YSc2InN4 in I-4m2; RPBE (remark: doubtful: it includes the strain energy of another functional's geometry); E_f -1.3 eV/atom
1T-platinum diselenide in P-3m1, two-dimensional crystal, layer count 1; vdW-DF-C09; E_f -0.2 eV/atom
NbWSe4 in Cm, two-dimensional crystal, layer count 1; PET-OMAD-S (machine-learned potential) (remark: doubtful: it includes the strain energy of another functional's geometry); E_f -0.7 eV/atom
TaNbP2 in Cm; LAK (remark: doubtful: it includes the strain energy of another functional's geometry); E_f -1.0 eV/atom
pyrochlore-type lanthanum zirconate; PW91 (remark: doubtful: it includes the strain energy of another functional's geometry); E_f -3.6 eV/atom [measured: formation enthalpy = -4102 kJ/mol, or -3.865 eV/atom (powder, 298 K, high-temperature oxide melt drop solution calorimetry)]
TiTaC2 in P4/mmm; r²SCAN; E_f -1.0 eV/atom
Ti2FeCo2Ga in Cmcm; PBEsol (remark: doubtful: it includes the strain energy of another functional's geometry); E_f -0.4 eV/atom
Sr5Sb2PO12 in P-1; SevenNet-0 (machine-learned potential); E_f -2.2 eV/atom
HfWO4 in Cmmm; PBEsol; E_f -2.6 eV/atom
CoNiB2 in Amm2; PBE (remark: doubtful: it includes the strain energy of another functional's geometry); E_f -0.3 eV/atom
Mg2CdAg3 in P-3m1; r2SCAN+rVV10 (remark: doubtful: it includes the strain energy of another functional's geometry); E_f -0.2 eV/atom
InGaSeTe in C2; PBE; E_f -0.3 eV/atom
Sn2GeSe6 in P-31m, sheet, 1 layer; rev-vdW-DF2; E_f -0.2 eV/atom
W3Ta3B2P2 in Amm2; LDA (remark: doubtful: it includes the strain energy of another functional's geometry); E_f -0.5 eV/atom
NiAs-type PtSn in P63/mmc; MACE-MPA-0 (machine-learned potential); E_f -0.6 eV/atom [measured: formation enthalpy = -117 kJ/mol (NiAs type, 298 K)]
Si6C4SnGe in P1; optB88-vdW (remark: doubtful: it includes the strain energy of another functional's geometry); E_f 0.3 eV/atom